First-principles data

rMS-RPBEl predicts that LaInC (P4/nmm) has a computed E_gap of 0.0 eV.

optB86b-vdW predicts that Ga3InSb2As2 (R3m) (remark: doubtful: it includes the strain energy of another functional's geometry) has a formation enthalpy of -0.2 eV per atom.

AK13 predicts that BeCaSe2 (I-42d) has a reciprocal of the direction-averaged inverse hole effective mass of 0.723 mₑ.

r2SCAN+D3(BJ) predicts that Mo3NbS2Se6 (P3m1) has a min. optical phonon freq. at Γ (imag. as negative) of 17.00 1/cm.

PBEsol predicts that Al4InSb4As (Cm) (remark: without LO-TO splitting) has a top zone-centre optical mode of 332 1/cm.

Experiment gives NbBiBa2O6 (double perovskite, R-3) a smallest direct gap of 3.24 eV (film, UV-vis transmission and reflection). revM06 gives NbBiBa2O6 (C2/m) (+0.8% uniaxial strain parallel to [001]) a computed minimum direct energy gap of 4.957 eV.

SOGGA predicts that ordered Ba0.75Ca0.25O (Cmmm) has a min. optical phonon freq. at Γ (imag. as negative) of -113.8 1/cm, a mean electronic dielectric constant ε_∞ of 4.320 and a mean long-wavelength refractive index of 2.079.

Experimentally, CoSi (P213) has a highest zone-centre phonon of 420 cm⁻¹ (single crystal, infrared reflectivity). HSE06 gives CoSi (Pnma) (remark: without LO-TO splitting) a top zone-centre optical mode of 439 1/cm.

HSE06 predicts that TiRu2RhAl2 (Cmmm) has a compression modulus of 230 GPa.

PBEsol predicts that Cs4Li4Te3S (I4mm) (remark: without LO-TO splitting) has a top zone-centre optical mode of 339 1/cm.

CHGNet 0.3.0 (machine-learned potential) gives Pd3AuW2 (Pmm2) (+0.8% uniaxial strain parallel to [001]) a min. optical phonon freq. at Γ (imag. as negative) of 36.87 1/cm.

When LaSi (Pnma) is measured, the resistivity is 340 μΩ cm (293 K). r²SCAN gives FeB-type LaSi a bulk resistivity at room temperature of 67 μΩ-cm.

HSE03 gives Sn2MnCr3 (P4mm) a compression modulus of 194 GPa.

When TiNiO3 (R-3) is measured, the saturation moment per atom is 0.446 μB (in a saturating field, 1.5 K, pulsed-field magnetisation). B3LYP predicts that ilmenite-type TiNiO3 (remark: not the ground state) has a net magnetic moment μ of 0.4 Bohr magnetons per atom.

GAM gives SnWV6 (Pm-3) (fixed V6WGe cell) a density of states within about 0.2 eV of the Fermi energy of 0.805 states/eV per atom.

LDA predicts that Mo2W2NbC5 (P3m1) (remark: doubtful: it includes the strain energy of another functional's geometry) has a formation enthalpy of -0.2 eV per atom.

In the lab, Mg0.25Zn0.75O (alloy, wurtzite, P63mc) shows a band gap of 3.8 eV (film, 300 K, optical absorption). HSE06 predicts that MgZn3O4 (R-3m) has a computed E_gap of 3.4 eV.

rVV10+SOC gives Sn2VS2Se4 (P3m1) (fixed TaSn2S2Se4 cell) a density of states within about 0.2 eV of the Fermi energy of 0.483 states/eV per atom, a largest on-site spin moment of 1.382 μ_B and a magnitude of the largest atomic orbital magnetic moment of 0.035 μ_B.

optB88-vdW gives PtV5 (Cmmm) a volume of 14 A^3/atom.

r²SCAN gives Ru2TaSi (P4/mmm) a formation enthalpy of -0.6 eV per atom.

PBEsol predicts that MgZnIn4O8 (F-43m) has a G_VRH of 59.51 GPa, a modulus of elasticity (Hill average) of 157.1 GPa, a C11 of 206.1 GPa, a C12 of 114.6 GPa and a C44 of 70.93 GPa.

HSE06+D3(BJ) predicts that ZrHfSe2Te2 (P-3m1) has a C33 of 64.14 GPa, a C44 of 22.67 GPa and an isotropic Poisson ratio (VRH) of 0.192.

r²SCAN predicts that ScSb2 (I4/mcm) (remark: without LO-TO splitting) has a top zone-centre optical mode of 251 1/cm.

PBEsol predicts that HfZrV2Sn2 (Cmcm) has a compression modulus of 136 GPa.

Experimentally, WCaO4 (I41/a) has a volume of 13.02 Å³/atom (298 K, diffraction). PET-OMAD-S (machine-learned potential) predicts that WCaO4 (P2/c) has a volume of 13 A^3/atom.

MACE-MPA-0 (machine-learned potential) predicts that WLuO4 (P2/c) (+2.4% (010) biaxial strain) has a min. optical phonon freq. at Γ (imag. as negative) of 79.35 1/cm.

r²SCAN gives PdMo3Se8 (R-3) a volume of 20 A^3/atom.

LDA gives CdCN2 (I-4m2) a formation enthalpy of 0.0 eV per atom.

PBEsol gives Rb6Cl2IBr3 (C2) a polycrystalline P-wave velocity of 2.643 km s⁻¹, a polycrystalline shear wave velocity of 1.451 km s⁻¹ and a Θ_D (elastic) of 141.1 K.

HSE03 predicts that YLaMg4 (F-43m) has a volume of 27 A^3/atom.

N12 gives NdTeSe2O (P4/nmm) a formation enthalpy of -1.4 eV per atom.

PBEsol predicts that Pd3YMg2 (P4/mmm) has a volume of 17 A^3/atom.